[DFT (PBEsol)] InGa2AlSe6 (No. 146), -3% uniaxial strain along [0001]: V/N = 21.7 Å³/atom
[MEAM (force field)] CoFe (No. 187), -0.5% biaxial strain in the (0001) plane: total energy per atom referenced to zero strain = 0.611 meV per atom, mean in-plane stress (negative in compression) = -1.732 GPa
[MACE-MPA-0 (machine-learned potential)] PbSe, sheet, +2% biaxial strain in its plane: total energy per atom referenced to zero strain = 7.900 meV per atom, average in-plane stress σ2D (+ tensile, − compressive) = 1.228 N/m
[DFT (PBEsol)] SnSiC2 (No. 160): incompressibility = 169 GPa
[DFT (PBEsol)] rock-salt InSb (No. 225): V/N = 27.5 Å³/atom; vs lab value: InSb (F-43m): volume = 33.98 Å³/atom (diffraction)
[GFN1-xTB (tight binding)] CuAu-ordered Ga2AsP (No. 115), -1.5% biaxial strain in the (001) plane: total energy per atom referenced to zero strain = 3.403 meV per atom, mean in-plane stress (negative in compression) = -1.576 GPa
[PBE+U] Mn3Ta4O13 (No. 8): unit cell dimension a = 12.91 Å, b = 7.492 Å, c-axis lattice parameter = 7.360 Å, lattice parameter β (conventional cell) = 124.0 °
[DFT-LDA] CaMnSi (No. 129): net magnetization = 0.55 μB per atom
[DFT (PBE)] MgCdS2 (P3m1): formation energy from the elements = -1.05 eV per atom
[Stillinger-Weber (force field)] CdZnTe2 (P3m1): V/N = 31.0 Å³/atom
[r2SCAN meta-GGA] MoGeSi (No. 43): formation energy from the elements = -0.15 eV per atom
[PW91] TiNiCuZn (No. 99): calculated bandgap = 0.00 eV
[PET-OMat-S (machine-learned potential)] Rh2Ni3Al10 (No. 123), +4.5% biaxial strain in the (001) plane: V/N = 17.0 Å³/atom
[DFT (PBEsol)] KLi3GeO4 (No. 2): maximum first-shell bond length around germanium = 1.847 Å
[r²SCAN+rVV10] ThPt2 (No. 227): average DOS within approximately ±0.2 eV of the Fermi level = 0.763 states/eV per atom
[DFT (PBEsol)] parkerite (Ni3Bi2S2) (remark: doubtful: it includes the strain energy of another functional's geometry): formation energy from the elements = -0.35 eV per atom
[DFT (PBEsol)] Ni2PAs (No. 12), +0.8% biaxial strain in the (100) plane: unit cell dimension a = 11.43 Å, b = 3.518 Å, c-axis lattice parameter = 6.106 Å, mass density = 7.075 g/cm^3, average nearest-neighbor distance ⟨dNN⟩ = 2.295 Å, shortest Ni nearest-neighbour distance = 2.245 Å
[MACE-MPA-0 (machine-learned potential)] Bi2Te3-type In2Te3 (No. 166) (remark: doubtful: it includes the strain energy of another functional's geometry): formation energy from the elements = -0.27 eV per atom; vs lab value: In2Te3 (F-43m): formation enthalpy = -45.8 kcal/mol, or -0.397 eV/atom (298 K)
[DFT (PBEsol)] BaPbTi2O6 (No. 38), +0.75% biaxial strain in the (001) plane (remark: doubtful): mh* (harmonic average over directions) = 1.394 mₑ
[DFT (PBEsol)] β-MnO2 (P42/mnm), +2.25% shear strain between [100] and [001]: average nearest-neighbor distance ⟨dNN⟩ = 1.860 Å, shortest Mn nearest-neighbour distance = 1.860 Å, maximum first-shell bond length around manganese = 1.877 Å
[DFT (PBEsol)] InSe, sheet, -1.2% uniaxial strain in its plane, at right angles to a shortest lattice vector: ionisation energy = 6.01 eV
[SevenNet-0 (machine-learned potential)] In2GeSiO7 (No. 8), +3.6% biaxial strain in the (001) plane, other dimensions held: total energy per atom referenced to zero strain = 29.06 meV per atom, mean in-plane stress (negative in compression) = 9.323 GPa
[MACE-MPA-0 (machine-learned potential)] Ag2CdTiO4 (No. 164): second-order elastic constant C11 = 130.9 GPa, second-order elastic constant C12 = 63.79 GPa, second-order elastic constant C13 = 84.13 GPa, second-order elastic constant C33 = 254.4 GPa, second-order elastic constant C44 = -0.04 GPa
[DFT (PBE)] PbSi (I-4m2): average DOS within approximately ±0.2 eV of the Fermi level = 0.494 states/eV per atom, average band velocity magnitude at EF = 11.44 10⁵ m/s
[MACE-MPA-0 (machine-learned potential)] GaAlAsSb (No. 160): frequency of the lowest Γ-point optical mode (negative values denote imaginary frequencies) = 50.52 cm⁻¹
[SevenNet-0 (machine-learned potential)] FeMnPtNi (No. 10) (remark: not the ground state): incompressibility = 187 GPa
[r2SCAN meta-GGA] cubic NaTaO3 (Pm-3m), +2% biaxial strain in the (001) plane: total energy per atom referenced to zero strain = 15.00 meV per atom, mean in-plane stress (negative in compression) = 9.572 GPa
[DFT (PBE)] Ba2LaRuO6 (No. 148), at 1.5 GPa: net magnetization = 0.30 μB per atom
[DFT-LDA] H2TaNbO6 (No. 148): electron effective mass = 0.52 mₑ
[r2SCAN meta-GGA] Li2NiTa2O7 (Cmcm): net magnetization = 0.00 μB per atom
[DFT (PBE)] BaSrTi2O6 (No. 123), +1.5% uniaxial strain along [001]: frequency of the lowest Γ-point optical mode (negative values denote imaginary frequencies) = -241.0 cm⁻¹, average ε∞ = 6.559, long-wavelength index of refraction (isotropic average) = 2.561; vs lab value: Ba0.5Sr0.5TiO3 (alloy, Pm-3m): electronic permittivity = 5.48 (298 K, square of refractive index, film deposited at 50% OMR, refractive index squared), refractive index = 2.37 (film, at 600 nm, 298 K)
[DFT (PBE)] CoNiCu2 (No. 44) (remark: doubtful: it includes the strain energy of another functional's geometry): formation energy from the elements = 0.12 eV per atom